DFT results

antifluorite Na2S (Fm-3m)
functional: PET-OMat-S+D3(BJ) (machine-learned potential)
bulk modulus B0: 34 GPa
lab value: bulk modulus = 49.4 GPa (antifluorite)

ordered HgS0.5Se0.25Te0.25 (R3m)
functional: PBE
ρ_calc: 7.353 g/cm3
mean NN distance: 2.653 Å
unit-cell edge length a: 4.402 Å
unit-cell parameter c: 43.33 Å
mean Hg-site bond distance (CN = 4): 2.704 Å

NiBr2 (P-3m1), at 3 GPa
functional: LDA
largest local spin magnetic moment μ_spin: 1.266 μB
lab value: NiBr2 (CdCl2 type, R-3m) at ambient pressure: ordered moment = 2 μB (for Ni)

InAlO3 (R3m)
functional: PBEsol
electron effective mass m*: 0.25 m_0

LiBiO2 (I41/amd)
functional: PBE
atomic volume: 13.9 Å³/atom
lab value: LiBiO2 (Ibam): volume = 14.51 Å³/atom (diffraction)

T′-phase Nd2CuO4, +3.6% shear strain between [100] and [001]
functional: PBE
total magnetic moment per atom: 0.81 Bohr magnetons per atom

In2Al3NP4 (Cm), -1% biaxial strain in the (010) plane
functional: MACE-MPA-0 (machine-learned potential)
atomic volume: 19.9 Å³/atom

Zr4CoPt3Si4 (Pm)
functional: SevenNet-l3i5 (machine-learned potential)
lowest zone-center optical phonon frequency (negative if imaginary): 80.13 cm⁻¹

PbMn2GeO6 (P4mm)
functional: PBEsol
remark: doubtful: it includes the strain energy of another functional's geometry
formation energy from the elements: -1.40 eV/atom

SnPb3C2Ge2 (P3m1)
functional: WC
density of states N(E) averaged over approximately EF ± 0.2 eV: 0.353 states/eV per atom

ordered Cd0.2Hg0.8Se (I-4m2)
functional: PW91
formation energy from the elements: -0.40 eV/atom

Sn2SbVO6 (Pmm2)
functional: PBEsol
atomic volume: 14.1 Å³/atom

ordered HgS0.5Se0.5 (P-4m2)
functional: r2SCAN+D3(BJ)
atomic volume: 27.4 Å³/atom

Sn3Si (P3m1), -0.75% uniaxial strain along [0001]
functional: GFN1-xTB (tight binding)
E_strain: 0.405 meV/atom
longitudinal stress in uniaxial tension (+) or compression (−): -0.514 GPa

Hf2Ti3Mo3N8 (Pm), +0.5% uniaxial strain along [001]
functional: PET-MAD-S 1.6 (machine-learned potential)
atomic volume: 10.4 Å³/atom

M'-YTaO4
functional: PBEsol
remark: doubtful: the result may have an error that comes from the set-up or the analysis
electron effective mass m*: 1.71 m_0

In3GaP4 (P-43m), -3.6% uniaxial strain along [110]
functional: PET-OMat-S (machine-learned potential)
atomic volume: 24.5 Å³/atom

TlGaSb2 (P4/mmm)
functional: PBE
remark: doubtful: the k-mesh, or the interpolation on it, may be too coarse
density of states N(E) averaged over approximately EF ± 0.2 eV: 0.410 states/eV per atom
average electron speed at the Fermi level: 7.376 10⁵ m/s

ordered In0.5Ga0.5N (R3m), -3.6% biaxial strain in the (0001) plane
functional: PBE
out-of-plane strain normal to (0001): 1.892 %

Si5C3 (P-43m)
functional: PBEsol
atomic volume: 12.5 Å³/atom

MgZnO2 (Cm)
functional: LDA
electron effective mass m*: 0.25 m_0

ordered Sc0.5In0.5N (R-3m), +3% biaxial strain in the (10-10) plane
functional: PBEsol
out-of-plane strain normal to (10-10): -1.701 %

Nb2Pt3SSe9 (P3m1)
functional: PBE+D3(BJ)
ρ_calc: 8.162 g/cm3
mean NN distance: 2.537 Å
unit-cell edge length a: 3.632 Å
unit-cell parameter c: 26.96 Å
mean Nb-site bond distance (CN = 6): 2.606 Å

ordered Mg0.25Zn0.5Hg0.25Se (Pmm2), -1% biaxial strain in the (001) plane
functional: MACE-MPA-0 (machine-learned potential)
remark: without LO-TO splitting
highest phonon wavenumber at q = 0 (without LO–TO splitting): 283 cm⁻¹

SnAl2 (P-3m1), on the lattice of GaAl2
functional: PBE
lowest zone-center optical phonon frequency (negative if imaginary): 55.20 cm⁻¹

half-Heusler ScPtSb
functional: AM05
atomic volume: 20.9 Å³/atom

Mo2VReS8 (Pmm2), +3% biaxial strain in the (010) plane, other dimensions held
functional: PBE+D3(BJ)
density of states N(E) averaged over approximately EF ± 0.4 eV: 0.396 states/eV per atom
E_strain: 20.23 meV/atom
average in-plane normal stress (+ tensile, − compressive): 6.445 GPa

Sc2Al3BN6 (Cm)
functional: PET-OMat-S (machine-learned potential)
atomic volume: 10.9 Å³/atom

ordered MoS0.5Se1.5, 2D sheet, -0.8% biaxial strain in its plane
functional: PBEsol
harmonic average of the effective mass of holes over crystal directions: 0.672 m_0
E_strain: 2.095 meV/atom
mean in-plane 2D stress (positive = tensile): -1.248 N/m

PrScAgZn (P4mm)
functional: PBEsol
total magnetic moment per atom: 0.63 Bohr magnetons per atom

SnGeSeTe (Pm), at 0.5 GPa
functional: rev-vdW-DF2
atomic volume: 27.4 Å³/atom

zincblende AlP (F-43m), -3% biaxial strain in the (110) plane, other dimensions held
functional: PET-OMat-S (machine-learned potential)
lowest zone-center optical phonon frequency (negative if imaginary): 455.8 cm⁻¹